Calculated properties

| Compound | Symmetry | System | Functional | Remark | Result | measured |
|---|---|---|---|---|---|---|
| β-cristobalite SiO2 | I-42d | - | SCAN+rVV10 | - | V/N 14.6 Å3/atom | SiO2 (P3221): volume 13.03 Å³/atom (diffraction) |
| LuCo3B2 | P6/mmm | - | PBEsol | - | V/N 10.3 Å3/atom | volume 10.77 Å³/atom (diffraction) |
| LiSr2NS | P4/mmm | - | CAM-B3LYP | - | strong optical absorption onset E_onset at 10 μm⁻¹ 5.639 eV; reflectance at 589 nm 11.01 %; refractive index at 589 nm 1.993; imaginary part of the refractive index at 589 nm 0.000; refractive index at 193 nm 2.510; imaginary part of the refractive index at 193 nm 0.534 | - |
| Cs2LiTlCl6 | Fm-3m | - | r²SCAN | - | a-axis lattice constant 10.44 Å; mass density 4.026 g/cm^3; nearest-neighbor distance averaged over all atoms 2.825 Å | - |
| Sc2Co3Al | R-3m | - | AM05 | - | formation energy -0.42 eV per atom | - |
| Ga5PAs4 | I-4m2 | - | MS1 | - | calculated lowest direct band-gap energy E_dir 0.954 eV | GaP0.2As0.8 (alloy, F-43m): band gap 1.65 eV (300 K, direct, electroreflectance) |
| stannite Cu2CdSnTe4 | - | +1.6% uniaxial strain along [001] | BEEF-vdW | - | strain energy 0.728 meV atom⁻¹; uniaxial stress (+ tensile, − compressive) 0.485 GPa | - |
| Cr4Ga | I4/m | - | LDA | doubtful: it includes the strain energy of another functional's geometry | formation energy -0.01 eV per atom | - |
| Mg4Mn4Si3Ge | I4mm | +1.5% uniaxial strain along [110] | HSE06 | not the ground state | net magnetization 1.37 Bohr magnetons per atom | - |
| TiTe2 | Fd-3m | - | vdW-DF2 | without LO-TO splitting | highest optical phonon frequency at Γ 215 1/cm | - |
| Sr2PdPtH8 | C2/m | - | PBEsol | - | calculated bandgap 1.31 eV | - |
| Ba2HfO4 | I4/mmm | - | LDA | - | V/N 16.1 Å3/atom | - |
| MnFe3 | Pm-3m | - | LDA+SOC | doubtful | electronic DOS in a window of about ±0.2 eV centered on the Fermi energy 1.089 states/eV per atom; largest local spin magnetic moment μ_spin 3.006 Bohr magnetons; maximum absolute local orbital moment 0.062 Bohr magnetons | - |
| KRhSe2 | R-3m | - | revTPSS | - | formation energy -0.71 eV per atom | - |
| Sr2AuAl | R3m | - | AM05 | - | calculated bandgap 0.00 eV | - |
| layered LiMoO2 | R-3m | - | r²SCAN | - | a-axis lattice constant 2.768 Å; c-axis length 16.07 Å; mass density 6.301 g/cm^3; nearest-neighbor distance averaged over all atoms 2.069 Å; minimum first-shell coordination distance d_min of Li 2.052 Å; maximum first-shell bond length around lithium 2.052 Å | a = 2.866, c = 15.474 Å (neutron powder diffraction) |
| Ta2O5 | Pmmn | -1% uniaxial strain along [001] | DSH | - | calculated bandgap 4.70 eV | unstrained Ta2O5 (Amm2): band gap 4.0 eV (powder, diffuse reflectance) |
| Sc5Nb2O12 | C2/m | -1.5% biaxial strain in the (100) plane | PBEsol | - | electronic DOS in a window of about ±0.4 eV centered on the Fermi energy 0.056 states/eV per atom; strain energy 4.508 meV atom⁻¹; mean in-plane stress σ∥ (positive = tensile) -4.399 GPa | - |
| FrAgCu2Se2 | C2/m | - | HSE06 | - | calculated bandgap 2.72 eV | - |
| La2InCd | P4/mmm | - | PET-OMat-S (machine-learned potential) | - | formation energy -0.44 eV per atom | - |
| NiSnO3 | R-3 | -2.25% uniaxial strain along [11-20] | vdW-DF2 | - | net magnetization 0.40 Bohr magnetons per atom | - |
| NaO3 | P21 | +0.5% uniaxial strain along [001] | r²SCAN | - | a-axis lattice constant 4.338 Å; b-axis lattice constant 4.073 Å; c-axis length 6.167 Å; mass density 2.272 g/cm^3; nearest-neighbor distance averaged over all atoms 1.599 Å; minimum first-shell coordination distance d_min of O 1.340 Å | - |
| AgGa3As2S2 | P-4m2 | - | PBEsol | without LO-TO splitting | highest optical phonon frequency at Γ 330 1/cm | - |
| MgFeO4 | Pnc2 | on the lattice of MgRuO4 | HSE06 | doubtful: it relaxed to a cell whose proportions differ from the given one's by over 8% | calculated bandgap 1.35 eV | - |